Calculated properties

Calculations on modified spinel Zn2SiO4 with GGA-PBEsol yield a cell parameter a of 5.753 angstrom, a lattice constant b of 11.52 angstrom and a unit cell dimension c of 8.396 angstrom. When it is measured, a = 5.74, b = 11.507, c = 8.396 Å (diffraction, on the paper's own axes).
With HISS, we obtain for Sc5CNCl7 [Cm] (middle pair) (remark: doubtful: it includes the strain energy of another functional's geometry) a pair binding energy (negative = bound) of -0.239 eV.
Calculations on a (10-10) thin film of Hf2Mn3Fe (film thickness ~12 Å, plane indexed on the ordered lattice, Co replacing the outermost Mn atoms) with GGA-PBEsol yield a workfunction of 3.89 eV.
Calculations on the (0001) surface of Ta3W [R-3m] (5.6 Å film) with GGA-PBEsol yield a workfunction of 3.87 eV.
With LDA, we obtain for the (110) surface of Fe2Ir3Zn [P4/mmm] (3.8 Å film) (remark: doubtful: it includes the strain energy of another functional's geometry) an E_surf of 3.58 J/m2.
Calculations on V_Ir^× in La2MnIr3 [R-3m] (24-atom simulation cell, with respect to the elemental phases) with GGA-PBEsol yield a defect formation enthalpy ΔHf of 2.44 eV.
Calculations on Cd_In (site 3 of 3) in InAlPSb [Pmm2] (substitution level 1/6) with AM05 (remark: doubtful) yield a net spin magnetic moment per cell of 0.019 Bohr magnetons and a largest single-site spin moment (m_max) of 0.002 Bohr magnetons.
Calculations on a (101)-oriented PdAg4Zn5 surface [P4/mmm] (slab thickness = 9.1 Å) with mBEEF yield a workfunction of 4.13 eV.
With GGA-PBEsol, we obtain for N_i^× in Ti4C3O [R-3m] (supercell of 32 atoms) a mean density of states in a window of roughly ±0.4 eV centred on EF of 0.317 states/eV per atom.
Calculations on an ultrathin sheet of Hf3PtS4Te4 [P2/m] (2 ML) with r2SCAN+D3(BJ)-ATM yield a cleavage energy Ecl of 0.24 J/m2.
With r²SCAN, we obtain for Mg_Ca in CaCu2O3 [Pmmn] (substitution level 1/8) a substitution energy of 0.94 eV.
With LDA, we obtain for Cu2HgSnSe2S2 [Fmm2] a computed bandgap of 0.00 eV.
Calculations on the (010) surface of Ba3MgGe2 [Ibam] (15.3 Å film) with LDA yield an ionization potential of 1.19 eV.
With r²SCAN, we obtain for Nb2Ti3C5 [C2/m] a cell parameter a of 10.31 angstrom, a lattice constant b of 3.110 angstrom, a unit cell dimension c of 7.610 angstrom, a density of 6.096 g/cm³, a mean nearest-neighbor separation of 2.160 angstrom and a conventional-cell β of 119.6 degrees.
Calculations on a (110) thin film of Sr2MgZn (≈8 Å thick, Mg → Tl substitution at the outermost Mg sites) with GGA-PBEsol yield a workfunction of 2.99 eV.
Calculations on a neutral Zn vacancy (9-fold site) in Zn13Al2 [R-3m] (30-atom cell) with r²SCAN yield a mean density of states in a window of roughly ±0.4 eV centred on EF of 0.301 states/eV per atom.